Simulation summary

BaSrPb₆ (space group Fm3̄m, no. 225); DFT (PBE); Debye temperature derived from elastic moduli: 152.3 K; vs measured: Ba0.5Sr0.5Pb3 (alloy, P63/mmc): Debye temperature 127 K (calorimetric, low-temperature Cp/T against T^2 fit)
NaLiNb₂O₆ (space group R3, no. 146), F_O (site 2 of 2), 16.7% F; AM05; theoretical largest energy gap near the Fermi level: 3.166 eV; theoretical energy of the lowest unoccupied state relative to the highest occupied state: 0.000 eV
MgGeO3 (space group C2/m); DFT-LDA; theoretical energy gap: 2.48 eV; vs measured: MgGeO3 (Pbca): optical gap 5.68 eV (polycrystal, 295 K, diffuse reflectance)
MoO₂ (space group Fd3̄m, no. 227), (001) surface, 4.1 Å film; r2SCAN meta-GGA; γ_surf: 0.36 J/m2
SbVTe₄ (space group Pmn2₁, no. 31); PET-OMAD-S (machine-learned potential) (remark: without LO-TO splitting); highest optical phonon frequency at Γ: 258 1/cm
LaYO₃ (space group P3m1, no. 156), neutral v_La, 30-atom cell, from the pure elements; SevenNet-0 (machine-learned potential); defect formation energy: 11.62 eV
V2Mo8Ge3Si3 (space group C2); r2SCAN meta-GGA; average volume per atom: 14.3 Å³/atom
GeSb₂Te₄ (space group R3m, no. 160), isolated sheet, 1 layer; r²SCAN+rVV10 (remark: doubtful); ionization potential (IP): 4.71 eV
ScNbSi₂ (space group Pmn2₁, no. 31), (100) surface, 3.7 Å film; MS2; ionization potential (IP): 4.16 eV
SrCaC₂H₄O₆Cl₂ (space group Cm, no. 8); DFT (PBEsol); density ρ: 2.728 g/cc; avg. NN distance r_NN: 1.421 Å; a-axis length: 9.946 Å; cell parameter along the b axis: 7.377 Å; c: 7.059 Å; conventional unit-cell parameter β: 130.7 degrees
Cd2Zn3S3Se2 (space group R3m), (11-20) surface, 5.9 Å film; DFT-LDA; ionization potential (IP): 6.15 eV
Pb₅S₄Te (space group C2/m, no. 12); PW91; theoretical energy gap: 0.57 eV
SnGe₂S₃ (space group P3m1, no. 156), (112̄0) surface, 3.8 Å film; HSE06 hybrid DFT; ionization potential (IP): 5.27 eV
Sc₂In₃AlN₆ (space group Pm, no. 6), Pb_In (site 2 of 3), 1 in 6; mBJ (remark: doubtful); total spin moment per cell: 0.910 μB
Li₄Cl₃Br (space group R3̄m, no. 166), (112̄0) surface, 5.6 Å film; DFT (PBEsol); ionization potential (IP): 5.83 eV
SnGe (space group R3̄m, no. 166), (112̄0) surface, 8.6 Å film, hydrogen-capped; DFT-LDA; theoretical direct band gap: 0.430 eV
NbVN₂ (space group P6̄, no. 174); vdW-DF; density of electronic states g(E) within roughly 0.4 eV on either side of the Fermi level: 0.171 states/eV per atom
epsilon-InSe, isolated sheet, 3 layers; HSE06@PBE; electron affinity: 4.50 eV; vs measured: InSe (layered, R3m): electron affinity 4.45 eV (few layers)
In₂Ga₃P₂As₃ (space group Imm2, no. 44), (010) surface, 6.1 Å film; DFT-LDA (remark: doubtful: it includes the strain energy of another functional's geometry); γ_surf: 0.84 J/m2
Sb₂Se₃ (space group Pnma, no. 62), isolated sheet, 3 layers; PBE+D3(BJ); ionization potential (IP): 4.96 eV; vs measured: Sb2Se3 (orthorhombic, Pbnm setting, Pnma): ionisation energy 5.13 eV ((100) face, XPS valence band edge and secondary electron cut-off)
Co₂HfSi₂ (space group I4/mmm, no. 139); PET-OMat-S (machine-learned potential); average volume per atom: 13.4 Å³/atom
rutile RuO₂, neutral Cᵢ, 24-atom cell, Ru-rich; DFT-LDA (remark: doubtful: it includes the strain energy of another functional's geometry); defect formation energy: 2.37 eV
rock-salt GaAs; DFT (PBE); average volume per atom: 19.7 Å³/atom; vs measured: GaAs (F-43m): volume 22.59 Å³/atom (diffraction)
Mg5ZnCdSe7 (space group Imm2), neutral Cd interstitial, 28-atom cell, from the pure elements; DFT (PBEsol); defect formation energy: 2.22 eV